Calculations on Si5GeN8 (No. 9) with WC (remark: doubtful: it includes the strain energy of another functional's geometry) yield a formation energy of -1.0 eV/atom.
Calculations on SrTi2SnO6 (No. 123) (at a pressure of 1.5 GPa) with DFT (r2SCAN) yield a change in volume of -0.770 %.
Calculations on Mg3Mn4O7 (No. 71) (under biaxial strain of -1.2% in the (100) plane) with PET-OMat-S (machine-learned potential) yield a volume of 11 Å³/atom.
Calculations on Zr4Al3C6 (No. 194) (uniaxial [11-20] strain of +2%) with DFT (r2SCAN) yield a density of states within about 0.4 eV of the Fermi level of 0.086 states/eV per atom, an energy relative to the unstrained cell of 5.806 meV/atom and a uniaxial stress, positive in tension of 7.557 GPa.
With PBEsol+U, we obtain for EuPbS2 (No. 166) (under biaxial strain of -4.5% in the (0001) plane) a largest spin moment on one atom of 6.840 μB.
Calculations on PbCaHf2O6 (No. 123) with DFT-PBEsol yield a formation energy of -2.9 eV/atom.
With PET-OMat-S (machine-learned potential), we obtain for Ti4WCN4 (No. 156) (remark: without LO-TO splitting) a highest zone-center phonon of 650 cm-1.
As measured, Ta2O5 (phase not stated) has a band gap of 3.9 eV. Calculations on tantalum pentoxide (No. 59) with mBJ yield a computed band gap of 3.6 eV.
With DFT-PBEsol, we obtain for a 2D sheet of gallium telluride (biaxially strained in plane by +2.4%) a computed smallest direct gap of 1.452 eV.
With rev-vdW-DF2, we obtain for InGaS2 (No. 156) a formation energy of -0.6 eV/atom.
Calculations on HfNb2CN2 (No. 107) with MACE-MPA-0 (machine-learned potential) yield a volume of 11 Å³/atom.
Calculations on PtRuNi2Si4 (No. 6) (under biaxial strain of +1.6% in the (001) plane) with DFT (LDA) yield a density of states within about 0.2 eV of the Fermi level of 0.322 states/eV per atom, an energy relative to the unstrained cell of 6.214 meV/atom and a mean in-plane stress, positive in tension of 4.795 GPa.
Calculations on GaSb3Se2Te4 (No. 8) with vdW-DF-cx yield a volume of 30 Å³/atom.
Calculations on Zr4HfO10 (No. 166) (at a pressure of 4 GPa) with DFT-PBEsol yield a computed smallest direct gap of 3.761 eV.
Calculations on LaFe2P2 (No. 139) (under biaxial strain of +1.6% in the (001) plane) with DFT-PBE yield a volume of 16 Å³/atom.
With DFT-PBE, we obtain for γ-zirconium monohydride (at a pressure of 6 GPa) a lowest optical phonon at the zone centre (negative if imaginary) of 147.5 cm⁻¹.
Measurements on unstrained Al2O3 (α, R-3c) find a band gap of 8.8 eV (direct). Calculations on corundum (alumina) (under biaxial strain of -3.6% in the (0001) plane) with DFT (LDA) yield a computed band gap of 6.9 eV.
With BLYP, we obtain for K2TlSbBr6 (No. 225) a computed band gap of 0.8 eV.
Experimentally, unstrained WSi2 (I4/mmm) has a volume of 13.48 Å³/atom (diffraction). Calculations on tetragonal tungsten disilicide (uniaxial [001] strain of -3.6%) with DFT (LDA) yield a volume of 13 Å³/atom.
Calculations on Ba2VRuO6 (No. 123) with DFT (r2SCAN) yield a density of states within about 0.2 eV of the Fermi level of 0.242 states/eV per atom and a largest spin moment on one atom of 1.070 μB.
With PET-OMAD-S (machine-learned potential), we obtain for In4S5Se (No. 5) (uniaxial [100] strain of +0.5%) a volume of 23 Å³/atom.
Calculations on InAlSb2 (No. 166) with PET-OMAD-S (machine-learned potential) yield a volume of 25 Å³/atom.
With DFT-PBEsol, we obtain for Mo2GaC MAX phase (No. 194) (under biaxial strain of +0.75% in the (0001) plane) a strain normal to the (0001) plane of -0.856 %.
With DFT-PBE, we obtain for LaYF6 (No. 10) a bulk modulus of 69 GPa.